DFT results

Calculations on rhombohedral Ga2SiS2 in R3m with HSE06 yield a calculated electronic band gap of 1.72 eV.
With HSE06, we obtain for orthorhombic Mg2GeO4 in Pnma a volume per atom of 10.9 Å³/atom. Experimentally, Mg2GeO4 (Fd-3m) has a volume of 10.01 Å³/atom (diffraction).
Calculations on rhombohedral intermetallic TaCo in R-3m with r2SCAN yield an elastic shear modulus of 101 GPa and a Young's modulus (Y) of 259 GPa.
With r2SCAN, we obtain for Mo2C in Pbcn a bulk modulus B_0 of 308 GPa. Measurements on it find a bulk modulus of 307 GPa (by high-pressure x-ray diffraction).
Calculations on the (010) surface of CsCuHfTe3 in Cmcm with r2SCAN yield a work function Φ of 1.30 eV.
With r2SCAN, we obtain for orthorhombic zirconium nickel nitride Zr2NiN in Cmcm a total magnetic moment per atom of 0.00 μB per atom.
With HSE06, we obtain for orthorhombic Zn2InO2(BO3) in Pbam a calculated electronic band gap of 3.90 eV.
With r2SCAN+rVV10, we obtain for the (100) surface of ZrNF in P21/c an IP of 5.64 eV.
With r2SCAN, we obtain for triclinic H8Si9C4O15F6 in P1 a bulk modulus B_0 of 11 GPa.
With HSE06, we obtain for inverse spinel Zn2SnO4 in P4122 a volume per atom of 11.6 Å³/atom.
Calculations on trigonal cadmium titanium nitride Cd4Ti8N7 in P-3m1 (face: (0 1 5)) with PBEsol yield an A({015})/A_total from the Wulff construction of 46 %.
Calculations on triclinic BaSr5V2O8(AsO4)2 in P-1 with r2SCAN yield a volume per atom of 14.3 Å³/atom.
With r2SCAN+rVV10, we obtain for tetragonal barium lanthanum aluminum oxide BaLa5Al2O2 in P4/mmm a total magnetic moment per atom of 0.00 μB per atom.
With r2SCAN+rVV10, we obtain for inverse-Heusler Sc2FeSi a mass per unit volume of 4.73 g/cm³, an energy above the convex hull of competing phases of 413 meV/atom and an E_coh per atom of 4.73 eV per atom.
With r2SCAN, we obtain for interstitial H in CoB in I41/amd a binding energy (BE) of one additional H atom of -0.95 eV, a relaxation volume of one H interstitial of 2.1 Å^3 and a net cell magnetic moment change ΔM for one added H atom of -0.43 Bohr magnetons.
With PBEsol, we obtain for NaHf2N3 in P-3m1 a total magnetic moment per atom of 0.00 μB per atom.